First-principles data

formula; space group; case; method; result; measured
SnSi₂₃O₄₈; Cmmm, no. 65; -; r2SCAN; formation energy from the elements -2.81 eV/atom; -
La₂CoCu₂; Cmcm, no. 63; -; PBEsol; volume per atom 20.3 Å³ per atom; -
PrIr₄Hg₂B₂; P3̄1m, no. 162; -; r2SCAN; formation energy from the elements -0.45 eV/atom; -
GeTe3O8; Ia-3; carriers: electrons; HSE06; "m_e* (HSE06, lightest direction) 1.14 m₀; largest principal electron effective mass (HSE06) 1.14 m₀; assured HSE06 electron DOS effective mass 1.06 m₀; HSE06 Fermi surface complexity factor for electrons 0.9; assured electron complexity factor (HSE06) 0.9; minimum vertical separation between the two lowest conduction bands near the CBM (HSE06) 0.06 eV"; -
gold(I) iodide (AuI); Cmcm, no. 63; -; rev-vdW-DF2; volume per atom 31.2 Å³ per atom; AuI (P42/ncm): volume = 32.48 Å³/atom (diffraction)
NiRhSnTe; P2₁/m, no. 11; -; r2SCAN; formation energy from the elements -0.32 eV/atom; -
Sr₂CuSIF₂; P4/nmm, no. 129; -; r2SCAN; K_0 26 GPa; -
La₃Sb₂Se₃; P2₁/m, no. 11; -; r2SCAN; volume per atom 30.9 Å³ per atom; -
TiW₂B₄; Pmma, no. 51; -; r2SCAN; "theoretical density 11.41 g/cc; formation energy ΔE_cp relative to the most competing phases 5 meV/atom; E_coh 7.16 eV/atom; density of states at the Fermi level 0.28 per eV per atom"; -
ThFeB₄; Pbam, no. 55; -; r2SCAN; magnetic moment 0.33 Bohr magnetons per atom; -
Hf₇AsO₁₆(010) slab; P1, no. 1; -; r2SCAN; surface energy γ 1.25 J m-2; -
lanthanum vanadite (LaVO₃); Pnma, no. 62; neutral O vacancy, at the O-rich extreme; r2SCAN; E_form 5.99 eV; -
Sr₄Zn₂TaSbO₁₀F₂; Cm, no. 8; -; r2SCAN; "theoretical density 6.25 g/cc; formation energy ΔE_cp relative to the most competing phases 64 meV/atom; E_coh 5.29 eV/atom"; -
BeS₂O₇; P4̄2₁m, no. 113; -; r2SCAN+rVV10; "theoretical density 2.64 g/cc; formation energy ΔE_cp relative to the most competing phases 50 meV/atom; E_coh 4.62 eV/atom"; -
C40 TiSi2; P6222; (10-10) surface; r2SCAN; work function 3.82 eV; TiSi2 (Fddd): work function = 4 eV
BiSb₂As; R3m, no. 160; -; r2SCAN+D4; volume per atom 29.6 Å³ per atom; -